DFT results

Ta3VSe8 (space group C2/m) by MACE-MPA-0 (machine-learned potential) (remark: doubtful: it includes the strain energy of another functional's geometry) -> ΔEf -0.75 eV/atom
Cd₂S₃TeZn₂ (space group P3m1) by PBE -> ΔEf -0.58 eV/atom
MgZn5O6 (space group R3) by PBEsol -> ΔEf -1.68 eV/atom
BrCa₄I₃Si (space group P-43m) by PET-OMAD-S (machine-learned potential) -> ΔEf -1.09 eV/atom
BrCl₅Cs₂Pb₂ (space group I4/mmm) by MACE-MPA-0+D3(BJ) (machine-learned potential) -> ΔEf -1.70 eV/atom
CGe₂PbSi₂ (space group Cm) by PET-OMat-S (machine-learned potential) -> ΔEf 0.45 eV/atom
ZrPtSi2 (space group Pmn21) by rev-vdW-DF2 (remark: doubtful: it includes the strain energy of another functional's geometry) -> ΔEf -0.66 eV/atom
GeNi₂Si (space group Pmc2₁) by BLYP (remark: doubtful: it includes the strain energy of another functional's geometry) -> ΔEf -0.13 eV/atom
As₂Ba₂Cd (space group Cmc2₁) by PBE+D3 (remark: doubtful: it includes the strain energy of another functional's geometry) -> ΔEf -0.94 eV/atom
gamma-gallium monoselenide, two-dimensional crystal, thickness 1 layer by PET-OMat-S (machine-learned potential) (remark: doubtful: it includes the strain energy of another functional's geometry) -> ΔEf -0.59 eV/atom
2H-gallium monophosphide by PBEsol (remark: doubtful: it includes the strain energy of another functional's geometry) -> ΔEf -0.37 eV/atom [measured: GaP (cubic, F-43m): formation enthalpy = -102 kJ/mol, or -0.529 eV/atom]
orthorhombic germanium(II) selenide, two-dimensional crystal, thickness 1 layer by rev-vdW-DF2 -> ΔEf -0.13 eV/atom
HfO₈SiTiZr (space group Pmm2) by PBEsol (remark: doubtful: it includes the strain energy of another functional's geometry) -> ΔEf -3.03 eV/atom
L10 AuCu by PBE (remark: doubtful: it includes the strain energy of another functional's geometry) -> ΔEf -0.04 eV/atom [measured: formation enthalpy = -18 kJ/mol (at 320 K, by liquid tin solution calorimetry)]
MgCuZn2O4 (space group Pm) by LDA -> ΔEf -1.73 eV/atom
NiPS3 (space group C2/m), sheet, 1 layer by PBE+D3(BJ) (remark: not the ground state) -> ΔEf -0.27 eV/atom
Mg6SiGe2 (space group Immm) by PBEsol+D3 -> ΔEf -0.26 eV/atom
GeSi₂Sn (space group P31m) by PW91 (remark: doubtful: it includes the strain energy of another functional's geometry) -> ΔEf 0.10 eV/atom
Zr2GeSiO8 (space group I-4) by PBEsol -> ΔEf -2.95 eV/atom
C₃Si₁₂Sn (space group P3m1) by vdW-DF2 (remark: doubtful: it includes the strain energy of another functional's geometry) -> ΔEf 0.36 eV/atom
Nb2W2Mo (space group I4/mmm) by PBEsol (remark: doubtful: it includes the strain energy of another functional's geometry) -> ΔEf -0.09 eV/atom
Cd8Zn3HgS2Se10 (space group P1) by AM05 (remark: doubtful: it includes the strain energy of another functional's geometry) -> ΔEf -0.56 eV/atom
Pb₂S₃Se₃Sn₂ (space group C2/m), two-dimensional crystal, thickness 1 layer by PET-OMAD-S (machine-learned potential) (remark: doubtful: it includes the strain energy of another functional's geometry) -> ΔEf -0.31 eV/atom
CdCl2 (space group R-3m) by SevenNet-0+D3(BJ) (machine-learned potential) -> ΔEf -1.25 eV/atom [measured: formation enthalpy = -93.6 kcal/mol (CdCl2 type, 298 K)]